Computed values

[DFT-PBEsol] orthorhombic Sn₃MoO₈ in Immm, No. 71: calculated density = 6.643 g/cm^3, mean distance to the closest neighbouring atom = 2.019 Å, cell parameter a = 6.481 Å, lattice parameter b = 6.687 Å, lattice parameter c = 6.691 Å, avg. distance from Sn to its 6 NNs = 2.090 Å
[DFT-PBE] L10 CoPt(101), 10.9 Å thin film: specific surface energy = 1.69 J/m²
[DFT-r2SCAN] FeB-type titanium monosilicide: cell parameter a = 6.501 Å, lattice parameter b = 3.635 Å, lattice parameter c = 4.988 Å; vs expt.: a = 6.55, b = 3.64, c = 4.99 Å (published cell of synthetic TiSi, on the paper's own axes)
[optB88-vdW] orthorhombic AuSn in Cmcm, No. 63, substitutional Al on the Sn site (AlSn), -1.5% biaxial strain in the (11-20) plane, 1/16 doping (remark: doubtful: it includes the strain energy of another functional's geometry): substitution energy = -0.47 eV
[PET-OMAD-S (machine-learned potential)] WC-type molybdenum phosphide(11-20), 6.5 Å thin film: specific surface energy = 2.52 J/m²
[DFT-PBEsol] orthorhombic Ti₂WMoSi₄ in Pmm2, No. 25, substitutional Pb on the Ti site (PbTi) (next to 6 Si, 2 Ti and 4 W), substituted fraction x = 1/8: substitution energy = 4.61 eV
[DFT-PBEsol] cubic Al₄AsP₃ in P-43m, No. 215: calculated density = 2.724 g/cm^3, mean distance to the closest neighbouring atom = 2.383 Å, cell parameter a = 5.519 Å, avg. distance from As to its 4 NNs = 2.432 Å, avg. distance from P to its 4 NNs = 2.376 Å
[PBE+D3(BJ)] 3R-niobium diselenide in R3m, No. 160, freestanding sheet, 1L: cleaving energy = 0.60 J/m²
[PBE0] monoclinic yttrium niobate (YNbO₄) in P2/c, No. 13: calculated max. energy gap near EF = 5.703 eV, calculated HOMO-LUMO gap = 5.703 eV; vs expt.: YNbO4 (monoclinic fergusonite, C2/c): band gap 4.55 eV (powder, UV-vis diffuse reflectance)
[PBE+D3(BJ)] hexagonal HfSTe in P-6m2, No. 187, substitutional Sb on the S site (SbS), substituted fraction x = 1/8: substitution energy = 2.25 eV
[optB88-vdW] trigonal Mg₈S₄Se₃Te in P3m1, No. 156, neutral vacancy on the S sublattice (VS) (site 3 of 4), simulation box of 48 atoms: calculated max. energy gap near EF = 1.060 eV, calculated HOMO-LUMO gap = 1.060 eV
[mBJ] Al2GaB3N6 in Cm: directionally averaged hole effective mass (harmonic mean) = 0.738 m₀